Task: estimate the r2SCAN+rVV10 result for orthorhombic SrNiO2(001) surface (space group Cmcm) (7.4-Å-thick slab).
Answer: maximum local spin moment 1.452 μB

Task: estimate the HSE06@PBE result for a two-dimensional crystal of BiSbTe3.
Answer: calculated largest spacing between adjacent energy levels near the Fermi level 1.235 eV and calculated energy gap between occupied and unoccupied states 1.235 eV

Task: estimate the PBE result for rhombohedral Hf5C2N3 (space group R-3m).
Answer: volume 12.1 A^3/atom

Q: What does PBEsol give for monoclinic ordered BiSbSe0.5Te2.5 (space group Cm)?
A: The volume is 31.6 A^3/atom.

Task: estimate the rev-vdW-DF2 result for the (11-20) surface of CdZnS2 (space group P3m1) (5.9 Å film).
Answer: calculated energy gap 2.10 eV

Q: What does PET-OMat-S (machine-learned potential) give for rhombohedral ordered In0.5Ga0.5As0.5Sb0.5(11-20) surface (space group R3m) (8.8-Å-thick slab)?
A: The γ_surf is 0.29 J m-2.

Q: What does PBEsol give for tetragonal Sr2Bi(100) surface (space group I4/mmm) (7.5-Å-thick slab)?
A: The calculated energy gap is 0.00 eV.

Q: What does HSE06 give for roquesite (copper indium sulfide)?
A: The calculated energy gap is 1.23 eV.
In the lab, it shows a band gap of 1.53 eV (bulk).

Task: estimate the HSE03 result for zinc-blende AlP (space group F-43m).
Answer: calculated energy gap 2.16 eV
In the lab, it shows a band gap of 2.45 eV (300 K, indirect absorption edge).

Q: What does PBEsol give for In replacing Mg (In_Mg) (next to 10 Mg and 2 Pb) in hexagonal Mg5Pb (space group P-62m) (on 1 of 30 sublattice sites)?
A: The density of states within about 0.4 eV of the Fermi energy is 0.419 states/eV per atom.

Q: What does vdW-DF-cx give for a neutral Te vacancy (next to 3 Ge) in GeSb2Te4 (space group R3m) (28-atom cell)?
A: The calculated energy gap between occupied and unoccupied states is 0.000 eV.

Task: estimate the LDA result for a sheet of SnGeSe4 (space group C2/m) (3 layers) (remark: doubtful: the gap is so narrow that the bands may be crossed or inverted).
Answer: calculated energy gap 0.04 eV

Q: What does PET-MAD-S 1.6 (machine-learned potential) give for WRuO4 (space group Cmmm)?
A: The volume is 10.9 A^3/atom.

Task: estimate the PET-MAD-S 1.6 (machine-learned potential) result for Hf3Ti2N5 (space group C2/m).
Answer: E_f -1.94 eV per atom

Q: What does PBE give for orthorhombic PtZnGa8(010) surface (space group C222) (11.5-Å-thick slab)?
A: The density of states within about 0.2 eV of the Fermi energy is 0.389 states/eV per atom.

Q: What does LDA give for Si replacing Sb (Si_Sb) (next to 6 Se) in a sheet of Sb2Se2Te (doped with 7.14% silicon, biaxially strained in-plane by -1.6%)?
A: The distance between the outermost atomic planes is 7.003 angstrom, the mean dopant-site bond length (CN = 6) is 2.616 angstrom and the areal strain based on area per atom is 0.000 %.

Q: What does MEAM (force field) give for the (11-20) facet of rhombohedral FePd (iron palladium) (space group R-3m) (4.1-Å-thick slab)?
A: The γ_surf is 2.00 J m-2.

Task: estimate the r2SCAN result for monoclinic SnGe2Si9 (space group Cm).
Answer: E_f 0.05 eV per atom

Task: estimate the PET-OMAD-S+D3(BJ) (machine-learned potential) result for Cl replacing Se (Cl_Se) (site 1 of 2) in trigonal SnSSe (space group P3m1) (on 1 of 8 sublattice sites).
Answer: substitution energy -1.15 eV

Task: estimate the HSE06+D3(BJ) result for monoclinic Ca12N4AsP3 (space group Pm) (remark: doubtful: it includes the strain energy of another functional's geometry).
Answer: formation energy referenced to the Pnma phases of Ca3NAs and Ca3NP 1.058 meV/atom

Q: What does WC give for the (11-20) surface of theta-TaN (space group P-6m2) (10.2 Å film) (remark: doubtful: it includes the strain energy of another functional's geometry)?
A: The γ_surf is 3.67 J m-2.

Q: What does r2SCAN give for Zn substituting for Al (6-fold site) in Al2SiO5 (space group Pnnm) (1 in 8)?
A: The total magnetization of the cell is 0.999 μB and the maximum local spin moment is 0.238 μB.

Q: What does PBEsol+D3 give for zinc-blende InP (space group F-43m)?
A: The Hill-averaged shear modulus G_H is 31.66 GPa, the polycrystalline Young's modulus (Hill) is 82.58 GPa, the elastic stiffness constant C11 is 96.72 GPa, the elastic stiffness constant C12 is 57.02 GPa, the elastic stiffness constant C44 is 43.30 GPa and the Hill-averaged Poisson ratio is 0.304.
In the lab, InP (F-43m) shows a shear modulus of 34.3 GPa (isotropic average of measured elastic constants), a Young's modulus of 92 GPa (zincblende, single crystal, 300 K, any direction within (111) plane, derived from measured elastic constants, ultrasound velocity), a C11 of 101.1 GPa, a C12 of 57.6 GPa (single crystal, 298 K), a C44 of 44.2 GPa (zinc blende, 300 K) and a Poisson's ratio of 0.369 (zincblende, 300 K, stress and strain within {111} plane; derived from measured elastic constants, ultrasonic wave velocity).

Q: What does PBE give for orthorhombic CuAlSnO4 (space group Imma)?
A: The maximum local spin moment is 0.131 μB.

Task: estimate the r2SCAN+D3(BJ) result for a two-dimensional crystal of alpha-gallium germanium telluride (1-layer-thick film) (remark: doubtful: it includes the strain energy of another functional's geometry).
Answer: E_f -0.24 eV per atom

Task: estimate the PBEsol result for a neutral Ti-on-Ge antisite defect (Ti_Ge) in cubic GeTiO4 (space group F-43m) (24 atoms per supercell).
Answer: calculated largest spacing between adjacent energy levels near the Fermi level 3.902 eV and calculated energy gap between occupied and unoccupied states 3.902 eV

Q: What does PBEsol give for CdZn5S4Se2 (space group Cm)?
A: The CBM effective mass is 0.13 m0.

Q: What does PBE give for orthorhombic FePtNi2(110) surface (space group Pmmm) (8.5-Å-thick slab)?
A: The density of states within about 0.2 eV of the Fermi energy is 1.102 states/eV per atom, the spin polarization near E_F is -64.74 % and the maximum local spin moment is 3.039 μB.

Task: estimate the PBEsol result for rhombohedral Al4Zr2C5 (space group R-3m).
Answer: lattice constant a 3.331 angstrom, c-axis length 40.83 angstrom, mass per unit volume 4.449 g/cc, average nearest-neighbor distance ⟨d_NN⟩ 2.086 angstrom and average distance between Zr and its 6 nearest neighbours 2.357 angstrom

Task: estimate the rVV10 result for orthorhombic In2GaAsSb2(010) surface (space group Imm2) (20.2-Å-thick slab) (remark: doubtful: it includes the strain energy of another functional's geometry).
Answer: γ_surf 0.53 J m-2

Q: What does PBEsol give for tetragonal ordered BTa0.5Nb0.5O4 (space group I-4m2)?
A: The mass per unit volume is 6.631 g/cc, the average nearest-neighbor distance ⟨d_NN⟩ is 1.565 angstrom, the lattice constant a is 6.222 angstrom, the c-axis length is 5.478 angstrom, the average distance between Nb and its 8 nearest neighbours is 2.069 angstrom and the average distance between Ta and its 8 nearest neighbours is 2.068 angstrom.

Q: What does r2SCAN give for C replacing N (C_N) (site 1 of 3) in orthorhombic HfZrTiN3 (space group Imm2) (dopant: C, 16.7%)?
A: The density of states within about 0.4 eV of the Fermi energy is 0.320 states/eV per atom.